Pt2Pd2Cd (Immm)
functional: r²SCAN
D(E) averaged from about 0.2 eV below to about 0.2 eV above EF: 0.992 states/eV per atom

Si2CN4 (Aea2)
functional: PET-OMAD-S (machine-learned potential)
average volume per atom: 13 Å^3/atom

Ag7Sn (Fm-3m), +1.5% (111) biaxial strain, out-of-plane dimension fixed
functional: GFN1-xTB (tight binding)
remark: without LO-TO splitting
highest-frequency Γ mode without LO–TO splitting: 176 cm⁻¹

MgSnPAs (I212121)
functional: PET-MAD-S 1.6 (machine-learned potential)
Hill shear modulus: 23.75 GPa
VRH-averaged elastic modulus E: 62.23 GPa
ν_VRH: 0.310
longitudinal sound velocity vl (polycrystalline): 4.702 km s⁻¹
isotropic aggregate VS: 2.466 km s⁻¹
ΘD (elastic): 275.6 K

ReFe2In (Fm-3m)
functional: WC
net magnetization: 0.5 μB/atom

MgZr2Ga (P4/mmm)
functional: PET-MAD-S 1.6 (machine-learned potential)
remark: without LO-TO splitting
highest-frequency Γ mode without LO–TO splitting: 309 cm⁻¹

MgMnC2O6 (R-3), -1% biaxial strain in the (10-10) plane
functional: HSE06
largest local magnetic moment (spin contribution): 4.492 Bohr magnetons
strain energy Es: 1.248 meV/atom
average in-plane stress (tensile positive): -2.046 GPa

aluminium oxide (R3m), +3% (0001) biaxial strain, out-of-plane dimension fixed
functional: vdW-DF3-opt2
strain energy Es: 28.36 meV/atom
average in-plane stress (tensile positive): 15.37 GPa

GaAl2As3 (I-4m2), biaxial ε∥ = +2.4%, (110) plane
functional: PBEsol
strain energy Es: 8.401 meV/atom
average in-plane stress (tensile positive): 2.425 GPa

YLu3Zn2In2 (I4mm)
functional: HSE06
D(E) averaged from about 0.4 eV below to about 0.4 eV above EF: 0.477 states/eV per atom
Hill shear modulus: 37.72 GPa
VRH-averaged elastic modulus E: 94.64 GPa
ω_max(Γ) of the simulation cell: 172.1 cm⁻¹
Y2ZnIn–Lu2ZnIn mixing energy (P4/mmm endmembers as reference): -0.077 meV/atom
ν_VRH: 0.254

Sc4BiSb3Te4 (I4mm)
functional: HSE06
theoretical E_gap: 0.0 eV

lead niobate (C2/m), biaxial ε∥ = -1.5%, (001) plane
functional: HSE06
longest Pb bond length in the first coordination shell: 2.545 angstrom
relative change in the (001) interplanar spacing: 1.443 %

Rh2NiAl3 (P4/mmm)
functional: PBEsol
phonon resistivity ρph perpendicular to c at room temperature: 9.499 μΩ-cm
e-ph resistivity at room temperature (I ∥ c): 11.76 μΩ-cm
λ: 0.305
electron mean free path at room temperature: 22.42 nm

Ba2O5I (C2)
functional: SevenNet-0 (machine-learned potential)
average volume per atom: 22 Å^3/atom

HfCuP (P-6m2)
functional: r²SCAN
D(E) averaged from about 0.2 eV below to about 0.2 eV above EF: 0.090 states/eV per atom
Hill shear modulus: 90.05 GPa
VRH-averaged elastic modulus E: 230.6 GPa
single-crystal elastic constant C11: 304.9 GPa
single-crystal elastic constant C12: 151.9 GPa
single-crystal elastic constant C13: 110.4 GPa

GaAl3AsSb3 (P3m1)
functional: r²SCAN
remark: without LO-TO splitting
highest-frequency Γ mode without LO–TO splitting: 355 cm⁻¹

MgIrGa (I4mm), biaxial ε∥ = -1%, (001) plane
functional: PBEsol
average volume per atom: 15 Å^3/atom

CdAl2GeN4 (I-42m)
functional: WC
remark: doubtful: it includes the strain energy of another functional's geometry
E_f: -0.7 eV atom⁻¹

zinc diiodide (P-3m1), at the lattice parameters of ZnAt2
functional: PET-MAD-S 1.6+D3(BJ) (machine-learned potential)
remark: without LO-TO splitting
highest-frequency Γ mode without LO–TO splitting: 162 cm⁻¹

Rb3MoO3F3 (R3)
functional: HSE06
remark: without LO-TO splitting
highest-frequency Γ mode without LO–TO splitting: 937 cm⁻¹

Cs2RuZnC6N6 (Fm-3m)
functional: HSE06
average volume per atom: 19 Å^3/atom

CsCl-type PdIn, uniaxial [110] strain of +1.6%, laterally clamped
functional: mBEEF
D(E) averaged from about 0.2 eV below to about 0.2 eV above EF: 0.313 states/eV per atom
Fermi velocity averaged over the Fermi surface: 11.09 10⁵ m/s
strain energy Es: 2.170 meV/atom
σ (uniaxial, tension positive): 2.870 GPa

Li2SiS3 (Cmc2_1), at 8 GPa
functional: r²SCAN
remark: doubtful: two programs disagree under PBEsol
a-axis lattice constant: 11.05 angstrom
lattice constant b: 6.404 angstrom
distance from lithium to the closest atom in its first coordination shell: 2.274 angstrom
lab value: Li2SiS3 (Cmc21): a = 11.664, b = 6.735, c = 5.926 Å (300 K, powder X-ray diffraction, on the paper's own axes)

V4Au (I4/m), at the lattice parameters of Ta4Au
functional: r²SCAN
mean NN distance: 2.720 angstrom
mean distance d_avg of the 14 nearest atoms from the V site: 3.036 angstrom

In2B2N3As (Pmm2)
functional: PET-OMat-S (machine-learned potential)
minimum optical phonon frequency ω_min at the Γ point (imaginary modes negative): -251.3 cm⁻¹

IrCu (P4/nmm)
functional: PBEsol
ΘD (elastic): 375.6 K

InO (I4/mmm)
functional: LDA
average volume per atom: 18 Å^3/atom

ZrPdSn (P6_3mc)
functional: r²SCAN
remark: doubtful
direction-averaged Drude plasma frequency: 1.706 eV
Drude ħω_p (c-axis component): 1.245 eV
ρ0 × λ (∥ c): 72.06 10⁻¹⁶ Ω m²

Sr2CaSbBr2Cl (P4/mmm)
functional: r2SCAN+SOC
E_f: -2.1 eV atom⁻¹

Sr2Lu2Cu2Se3S3 (Cm)
functional: PBEsol
reciprocal of the direction-averaged inverse hole effective mass: 0.471 m_e
Hill shear modulus: 31.33 GPa
VRH-averaged elastic modulus E: 79.83 GPa
ω_max(Γ) of the simulation cell: 287.1 cm⁻¹
SrLuCuSe3–SrLuCuS3 mixing energy (Cmcm endmembers as reference): 3.520 meV/atom
ν_VRH: 0.274

InGaO3 II, [0001]–[11-20] shear strain: +1.5%
functional: r²SCAN
theoretical minimum direct energy gap: 2.454 eV
lab value: unstrained InGaO3 (β-Ga2O3 type, C2/m): band gap = 3.3 eV (approximate)

Ag5Y (P4/mmm), at the lattice parameters of Mg5Y
functional: r2SCAN+SOC
theoretical E_gap: 0.0 eV